Simulation summary

We ran r2SCAN meta-GGA on chalcopyrite InLiTe2 [I-42d] and found that its εs is 9.1. In the lab, InLiTe2 (I-42d) shows a static permittivity of 7.9 (tetragonal).
We ran DFT (PBEsol) on orthorhombic In6As5Sb [Pmm2] and found that its enthalpy of formation is -0.16 eV/atom.
When CaMg2NP [P4/mmm] is calculated with mTASK, the electron effective mass is 0.19 m₀.
When tetragonal NbMo2Si2 [P4/mbm] is calculated with DFT (PBEsol), the density of electronic states g(E) within roughly 0.2 eV on either side of the Fermi level is 0.710 states/eV per atom, the VRH shear modulus G is 92.90 GPa, the E_Hill is 245.1 GPa, the elastic constant C11 is 318.8 GPa, the elastic constant C12 is 196.1 GPa and the elastic constant C13 is 163.8 GPa.
When tetragonal RuFeSc2 [P4/mmm] is calculated with HSE06 hybrid DFT (remark: doubtful), the frequency of the highest optical mode at Γ in the computed cell is 295.0 cm-1.
We ran PET-MAD-S 1.6+D3(BJ) (machine-learned potential) on monoclinic Bi3Al3Cd2ZnTe3 [Cm] and found that its VRH shear modulus G is 20.00 GPa, its E_Hill is 52.03 GPa, its frequency of the highest optical mode at Γ in the computed cell is 299.9 cm-1, its mixing enthalpy with respect to R3m CdAlBiTe and R3m ZnAlBiTe is -0.879 meV/atom, its isotropic Poisson ratio (VRH) is 0.301 and its longitudinal sound speed in the polycrystalline material is 3.431 km/s.
We ran PET-OMAD-S (machine-learned potential) on trigonal Al3AgIrMo3 [P3m1] and found that its bulk modulus B is 162 GPa.
We ran DFT (PBEsol) on orthorhombic PbCsBr3 [Pnma] (uniaxially strained by +1.2% along [100]) and found that its atomic volume is 36.9 Å³ per atom. As measured, unstrained PbCsBr3 (Pnma) has a volume of 39.66 Å³/atom (293 K, diffraction).
We ran PET-OMat-S (machine-learned potential) on tetragonal Ta7Zr [P4/mmm] and found that its lowest ω_opt(Γ) (< 0 if imaginary) is 61.77 cm-1.
We ran r2SCAN meta-GGA on tetragonal Al5Ni4Ru [P4/mmm] and found that its enthalpy of formation is -0.69 eV/atom.
When tetragonal GaInLi2Se4 [I-42m] is calculated with SevenNet-l3i5 (machine-learned potential), the enthalpy of formation is -0.89 eV/atom.
When rhombohedral In2ScRbI6 [R3] is calculated with r2SCAN meta-GGA, the lowest ω_opt(Γ) (< 0 if imaginary) is 25.28 cm-1, the mean electronic dielectric constant ε∞ is 4.453 and the orientationally averaged refractive index in the long-wavelength limit is 2.110.
When Co2Cu5Ni [P2/m] is calculated with r2SCAN meta-GGA, the magnetic moment is 0.47 Bohr magnetons per atom.
We ran r2SCAN meta-GGA on orthorhombic Ni2Ti [Cmcm] (+2% [010] uniaxial strain, lateral dimensions fixed) (remark: without LO-TO splitting) and found that its highest optical phonon frequency at Γ is 276 cm-1.
We ran DFT (PBEsol) on orthorhombic Na4Au2PBi [Amm2] (remark: doubtful: the gap is so narrow that the bands may be inverted) and found that its orientationally averaged effective hole mass (harmonic average) is 0.252 m₀.
We ran vdW-DF3-opt1 on NaIr2 [Fd-3m] (on the lattice of NaPt2) and found that its density of electronic states g(E) within roughly 0.2 eV on either side of the Fermi level is 1.897 states/eV per atom.